TiSn3S3Se5 [P3m1] | optPBE-vdW | ΔEf: -0.59 eV/atom
ordered CuIn0.5Ga0.5Te2 [I-4] | DFT (r2SCAN) | ΔEf: -0.35 eV/atom
ScPt2Zn3 [P6/mmm] | HSEsol | calculated band gap: 0.00 eV
sodium lithium strontium phosphide Na2Li2SrP2 [R-3m] | WC | effective mass of electrons: 0.38 m_e
Ga3Al2BN6 [P3m1] | hybrid DFT (HSE06) | calculated band gap: 3.89 eV
intermetallic Mo2RhNi [I4/mmm] | DFT-PBEsol | elastic modulus C44: 161.9 GPa | direction-averaged Drude plasma frequency: 6.094 eV | basal-plane Drude plasma energy ħω_p: 6.622 eV | c-axis Drude plasma frequency: 4.870 eV | (ρλ)_avg over directions: 7.369 10⁻¹⁶ Ω m² | ρ0λ within the basal plane: 6.723 10⁻¹⁶ Ω m²
Hf2PtSe2S2Te2 [Cm] | r2SCAN+D3(BJ) | ρ: 7.662 g/cm^3 | average nearest-neighbor distance: 2.552 Å | unit-cell edge length a: 18.90 Å | b-axis lattice constant: 3.769 Å | c-axis length: 6.272 Å | conventional unit-cell parameter β: 92.96 degrees
RuIn3 [P42/mnm], +2.4% biaxial strain in the (110) plane | DFT (r2SCAN) | wavenumber of the lowest-lying optical phonon at the Brillouin zone centre (negative if imaginary): 45.39 cm⁻¹ | mean κ_lat (T = 300 K): 3.183 W/m-K | phonon thermal conductivity perpendicular to the c-axis at 300 K: 3.337 W/m-K | κL,c(300 K): 2.875 W/m-K | κl,avg (300 K, no isotope scattering): 3.193 W/m-K [measured: unstrained RuIn3 (P42/mnm): thermal conductivity = 2 W/(m K) (polycrystal, 290 K, steady state); unstrained RuIn3 (P42/mnm): thermal conductivity = 5.5 W/(m K) (300 K, less the electrons' part, lattice part)]